Simulation summary

At the DFT-PBEsol level, AgRh<sub>2</sub>HfMg<sub>2</sub> [P4/mmm] shows a theoretical band gap of 0.00 eV.

At the DFT-r2SCAN level, VNb<sub>2</sub>Ge<sub>2</sub> [P4/mbm] shows a theoretical band gap of 0.00 eV.

According to DFT-r2SCAN, PmPd2Pb [Fm-3m] (remark: 4f levels left out) has a theoretical band gap of 0.00 eV.

According to HSEsol, Ba<sub>3</sub>SiO [P6<sub>3</sub>/m] has a theoretical band gap of 1.04 eV. Measurements on Ba3SiO (orthorhombic inverse perovskite, Pnma) find a band gap of 0.62 eV (ceramic, 300 K, diffuse reflectance).

According to DFT-HSE06, BaYInWO6 [R3m] has a theoretical band gap of 2.01 eV.

According to DFT-r2SCAN, GaTlO<sub>2</sub> [I-42d] has a theoretical band gap of 2.89 eV.

At the DFT-HSE06 level, Ge<sub>2</sub>As<sub>3</sub>P [Cm] shows a theoretical band gap of 1.66 eV.

According to r²SCAN+rVV10, TaAgS<sub>2</sub> [P6<sub>3</sub>/mmc] has a theoretical band gap of 0.00 eV.